{"formula": "MoWTa2C4", "sg": "Amm2, orthorhombic", "case": "-1.5% biaxial strain parallel to (010)", "xc": "PET-OMat-S (machine-learned potential)", "energy relative to the unstrained cell [meV/atom]": 10.78, "mean in-plane stress, positive in tension [GPa]": -10.57}
{"formula": "ordered Ga0.75Al0.25As", "sg": "P3m1, trigonal", "case": "at 4 GPa", "xc": "GFN1-xTB (tight binding)", "volume [Å³/atom]": 22.1}
{"formula": "Ag4FeF7", "sg": "F-43m", "xc": "PBE+U", "volume [Å³/atom]": 18.9}
{"formula": "BiMnMg", "sg": "F-43m, cubic", "xc": "PET-OMat-S (machine-learned potential)", "energy of formation [eV/atom]": 0.16}
{"formula": "NaSb2", "sg": "C2/m, monoclinic", "xc": "MACE-MPA-0 (machine-learned potential)", "energy of formation [eV/atom]": -0.17}
{"formula": "vacancy-ordered double perovskite Rb2SeBr6", "case": "at the lattice parameters of K2SeBr6", "xc": "DFT-PBE", "mean distance to the nearest neighbour [Å]": 2.861, "mean distance from the Rb site to its 12 nearest neighbours [Å]": 3.774}
{"formula": "SnMgCSe", "sg": "R3m, rhombohedral", "case": "[11-20] axis strained uniaxially by -2.4%", "xc": "MACE-MPA-0 (machine-learned potential)", "lowest optical phonon at the zone centre (negative if imaginary) [cm⁻¹]": 88.71}
{"formula": "Sn4S5Se2Te", "sg": "Cm, monoclinic", "case": "biaxially strained by +2.25% in the (001) plane, cell otherwise fixed", "xc": "DFT-r2SCAN", "computed smallest direct gap [eV]": 0.530}
{"formula": "SnK2Cl6", "sg": "Fm-3m, cubic", "xc": "AM05", "computed band gap [eV]": 2.26}
{"formula": "TaMnFe", "sg": "Amm2", "case": "-3% uniaxial strain along [100]", "xc": "DFT-r2SCAN", "computed band gap [eV]": 0.00}
{"formula": "BiSnMn6", "sg": "P-6m2, hexagonal", "case": "biaxially strained by -3% in the (11-20) plane, cell otherwise fixed", "xc": "DFT-PBE", "remark": "doubtful", "density of states within about 0.2 eV of the Fermi level [states/eV per atom]": 0.753, "spin polarisation near the Fermi level [%]": 11.81}
{"formula": "ZrO2", "sg": "Pca21, orthorhombic", "xc": "DFT-PBEsol", "computed smallest direct gap [eV]": 3.953, "experimental value": "ZrO2 (monoclinic, P21/c): smallest direct gap = 5.3 eV (electron energy loss spectroscopy)"}